DFT results

RbNaPb$_{2}$P$_{2}$ (P3m1, No. 156) was studied in r²SCAN+SOC, where its computed bandgap energy equals 0.58 eV.
As measured, unstrained Mn3Si (Fm-3m) has a band gap of 0 eV (a metal, no gap). D03 Mn$_{3}$Si (+0.5% biaxial strain parallel to (001)) was studied in DFT (PBEsol) (remark: doubtful), where its computed bandgap energy equals 0.00 eV.
Within DFT (PBEsol), MgCu$_{2}$SiSSe$_{3}$ (Cm, No. 8) (-0.8% biaxial strain parallel to (001)) is found to have a computed bandgap energy of 1.01 eV.
Within MN12-SX, KBaSb (P$\bar{6}$2m, No. 189) is found to have a computed bandgap energy of 1.18 eV.
Within evGW0@r²SCAN, Ca$_{2}$Ga$_{2}$O$_{5}$ (Ima2, No. 46) is found to have a computed bandgap energy of 4.51 eV.
Cu$_{3}$Se$_{2}$ (R32, No. 155) was studied in HISS, where its computed bandgap energy equals 0.00 eV.
Within rev-vdW-DF2, CuAg$_{3}$Mo$_{2}$Te$_{8}$ (F222, No. 22) (+1% biaxial strain parallel to (010)) is found to have a computed bandgap energy of 0.00 eV.
W$_{2}$Mo$_{2}$Se$_{3}$Te$_{5}$ (Cm, No. 8) was studied in GW (G₀W₀@r²SCAN), where its computed bandgap energy equals 1.25 eV.